In the lab, Mg2SiO4 (Pnma) shows a volume of 10.37 Å³/atom (diffraction). PBE0 predicts that dimagnesium silicate (Cmc2_1, #36) has a mean atomic volume of 8.6 Å^3/atom.
r2SCAN+SOC gives the Zr-Ir-Ga compound Zr4IrGa (I422, #97) a mean atomic volume of 20.0 Å^3/atom.
HSE06 hybrid DFT predicts that chalcopyrite InGaSb2 has a mean atomic volume of 31.9 Å^3/atom.
DFT (PBEsol) predicts that MgAl2Te4 (P-42m) has a mean atomic volume of 31.6 Å^3/atom.
r2SCAN meta-GGA predicts that the Ti-Cu-Al compound Ti4CuAl3 (P3m1, #156) has a mean atomic volume of 16.1 Å^3/atom.
Experiment gives Ba2PCl (R-3m) a volume of 35.15 Å³/atom (diffraction). DFT-LDA predicts that Ba2PCl (R-3m, #166) has a mean atomic volume of 32.8 Å^3/atom.
PET-MAD-S 1.6 (machine-learned potential) predicts that ScAlGe (P21/m) has a mean atomic volume of 17.9 Å^3/atom.
DFT (PBEsol) predicts that the Hf-Ta-Nb-Al compound HfTaNbAl9 (Fmm2, #42) has a mean atomic volume of 16.0 Å^3/atom.